First-principles data

compound	space group	system	theory	result	experiment
orthorhombic Mo1 O6 W1	Amm2	biaxially strained by -1% in the (001) plane	revPBE	calculated smallest valence-to-conduction band gap at the same k-point 1.600 eV	-
rhombohedral Al1 In1 P1 Sb1	R3m	-	LDA	ΔH$_{f}$ -0.17 eV/atom	-
rhombohedral B4 Nb2 Ta1 W1	R3m	-	PET-OMAD-S (machine-learned potential)	ΔH$_{f}$ -0.51 eV/atom	-
trigonal Cd1 Mg3 S3 Se3 Zn2	P31m	under uniaxial strain of +1.2% in the [0001] direction	PBEsol	average transverse strain -0.343 %	-
InGa3N4	P3m1	-0.5% biaxial strain in the (0001) plane	PBE0@PBE	calculated band gap 2.27 eV	InGa3N4 (alloy, P63mc): band gap = 2.55 eV (film, 105 nm, 295 K, optical transmission)
tetragonal Bi2 Cd1	I4$_{1}$22	-	PET-MAD-S 1.6 (machine-learned potential)	cell volume per atom 35.2 Å^3/atom	-
orthorhombic O6 Pb2 Sn1 Ti1	Amm2	-	MACE-MPA-0 (machine-learned potential)	cell volume per atom 13.8 Å^3/atom	-
monoclinic Ga1 N6 Sc5	Cm	-	PBE	cell volume per atom 13.3 Å^3/atom	-
LaCo4B4	P42/n	-	PBE	cell volume per atom 10.7 Å^3/atom	-
rhombohedral Ge1 Sn1	R$\bar{3}$m	-	RPBE	electronic DOS g(E$_{F}$) 0.165 states/eV per atom	-
AlInB2Sb4	P-4m2	-	PBE	unit-cell parameter a 4.067 Å; c-axis length 24.38 Å; ρ 5.356 g/cm3; average nearest-neighbour interatomic distance 2.468 Å; shortest In nearest-neighbour distance 2.788 Å; maximum first-shell In–neighbour separation r$_{max}$ 2.790 Å	-
tetragonal Fe1 Nb1 O6 Sr2	P4/mmm	-	optB86b-vdW	magnetization M 0.36 μ_B/atom	-